Simulation summary

compound & space group & system & measured & method & remark & atomic volume [Å³/atom] \\
\hline
Mo$_4$WAl intermetallic & C2/m & - & - & SevenNet-l3i5 (machine-learned potential) & - & 16 \\
ZrRhGa & P-6m2 & - & - & OFR2 & - & 17 \\
CoPtPdSi3 & P4mm & at 15 GPa & - & PBEsol & - & 12 \\
Nb$_2$MoRu$_4$Ag intermetallic & P4/mmm & - & - & MACE-MPA-0 (machine-learned potential) & doubtful: it relaxed to a cell whose proportions differ from the given one's by over 8% & 16 \\
CSi$_7$ & R$\bar{3}$m & - & - & PET-OMat-S (machine-learned potential) & - & 19 \\
AlGa2N3 & P-3m1 & - & - & rev-vdW-DF2 & - & 16 \\
chromium tin oxide (Cr$_3$SnO$_8$) & P2 & - & - & PBEsol & - & 10 \\
Cd$_5$HgS$_2$Te$_4$ & P3m1 & - & - & PET-OMat-S (machine-learned potential) & - & 33 \\
Sn$_2$In$_3$PdAg$_2$Cu$_4$ & Pm & under uniaxial strain of +3% in the [001] direction & - & PBEsol & - & 19 \\
Ta$_4$VPd intermetallic & Amm2 & under uniaxial strain of +2% in the [100] direction & - & PBEsol & - & 16 \\
Hf$_6$SnBi$_2$ intermetallic & P$\bar{6}$2m & under uniaxial strain of +3% in the [0001] direction & - & r2SCAN & - & 23 \\
corundum-type vanadium sesquioxide & R$\bar{3}$c & (11$\bar{2}$0) in-plane biaxial strain of +1% & unstrained V2O3 (R-3c): volume = 9.86 Å³/atom (diffraction) & PBEsol & doubtful & 9 \\
C3H5N9 & P-1 & -1.5% biaxial strain in the (001) plane & unstrained C3H5N9 (P-1): volume = 9.92 Å³/atom (150 K, diffraction) & HSE06+D3 & - & 10 \\
BaFCl & P4/nmm & - & volume = 23.25 Å³/atom (diffraction) & PBEsol & - & 22 \\
cobalt sulfide (Co$_2$S) & Cmcm & - & - & r2SCAN+D3(BJ) & - & 14 \\
Hf$_2$MoO$_8$Ti & C2/m & - & - & r2SCAN & - & 12 \\
lead lanthanum selenide (PbLa$_2$Se$_3$) & P$\bar{3}$m1 & - & - & r2SCAN & - & 29 \\
LuSiO & R-3m & - & - & PBEsol & - & 16 \\
Rb$_2$KAg$_3$Bi$_2$ intermetallic & R$\bar{3}$m & - & - & MACE-MPA-0 (machine-learned potential) & - & 36 \\
C$_2$HCl$_5$ & Pnma & under 1.5 GPa pressure & - & optB88-vdW & - & 19 \\
C18H16Cl2N4Pd & P-1 & at 1.5 GPa & C18H16Cl2N4Pd (P-1) at ambient pressure: volume = 10.46 Å³/atom (100 K, diffraction) & r2SCAN+D3(BJ) & - & 9 \\
Pt$_2$Zr$_2$Se$_5$Te$_3$ & P3m1 & (0001) in-plane biaxial strain of +2.4% & - & rev-vdW-DF2 & - & 25 \\
BaMg6Li2Au2 & Amm2 & - & - & r2SCAN & - & 23 \\
Ta$_3$PdAu$_2$Zn$_6$ intermetallic & Cmmm & - & - & r2SCAN+rVV10 & - & 15 \\
Rb$_2$GeClBr$_5$ & I4mm & (001) in-plane biaxial strain of +2.4% & - & r2SCAN & - & 33 \\
UAsTe & P4/nmm & +4.5% biaxial strain in the (001) plane & unstrained UAsTe (P4/nmm): volume = 25.36 Å³/atom (diffraction) & MACE-MPA-0 (machine-learned potential) & - & 26 \\
CaBe2Ge2-type Ir$_2$YSi$_2$ & - & under uniaxial strain of +2.4% in the [001] direction & unstrained Ir2YSi2 (P4/nmm): volume = 16.12 Å³/atom (293 K, diffraction) & PBEsol & - & 17 \\
Cu$_2$Pb$_3$SSe$_4$ & R3m & - & - & r2SCAN & - & 23 \\
Ce2NOCl & P3m1 & - & - & SevenNet-l3i5 (machine-learned potential) & - & 20 \\
Pb$_7$STe$_6$ & R$\bar{3}$m & under 2 GPa pressure & - & r2SCAN & - & 32 \\
lead tin selenide (PbSn$_2$Se$_3$) & P$\bar{3}$m1 & - & - & PET-OMat-S (machine-learned potential) & - & 29 \\
MnPt$_2$Cd intermetallic & P4/mmm & - & - & HSE06 & - & 16 \\